monoclinic LaIn2BiSe4 (P2/m, no. 10) by PBEsol -> cell volume per atom 29.1 A^3/atom
tetragonal ordered Si0.25Ge0.75 (I-42d, no. 122) by r2SCAN -> cell volume per atom 22.0 A^3/atom
orthorhombic TiNbO4 (Pmma, no. 51) by r2SCAN -> cell volume per atom 18.2 A^3/atom
monoclinic Sr2IrIn2 (C2/m, no. 12) by PBEsol -> cell volume per atom 27.9 A^3/atom
orthorhombic CsKMgSnS4 (I222, no. 23) by GAM -> cell volume per atom 29.5 A^3/atom
Ca6IrAg5 (Cmmm) by PBEsol -> cell volume per atom 23.1 A^3/atom
monoclinic Rb2CaZn2Se4 (C2/m, no. 12) by r2SCAN -> cell volume per atom 28.2 A^3/atom
orthorhombic HfCrAl4 (Pmma, no. 51) by MACE-MPA-0 (machine-learned potential) -> cell volume per atom 16.4 A^3/atom
monoclinic Ga2AlP2Sb (Cm, no. 8) by HSE06 -> cell volume per atom 22.9 A^3/atom
orthorhombic Ga3Al2P3Sb2 (Imm2, no. 44) by r2SCAN -> cell volume per atom 23.6 A^3/atom
cubic Ca4Po3Te (Pm-3m, no. 221) by HSE06 -> cell volume per atom 34.3 A^3/atom
monoclinic Bi2Te2S (C2/m, no. 12) by PET-OMAD-S+D3(BJ) (machine-learned potential) -> cell volume per atom 28.8 A^3/atom; vs lab value: Bi2Te2S (R-3m): volume 32.29 Å³/atom (diffraction)
trigonal BaLa2Co (P-3m1, no. 164) by PBEsol -> cell volume per atom 34.4 A^3/atom
tetragonal TaW2Mo4 (I4mm, no. 107) by EAM (force field) -> cell volume per atom 16.0 A^3/atom
trigonal HfZrN (P3m1, no. 156) by PBEsol -> cell volume per atom 15.6 A^3/atom
tetragonal Ag3Al5 (P4/mmm, no. 123) by r2SCAN -> cell volume per atom 16.4 A^3/atom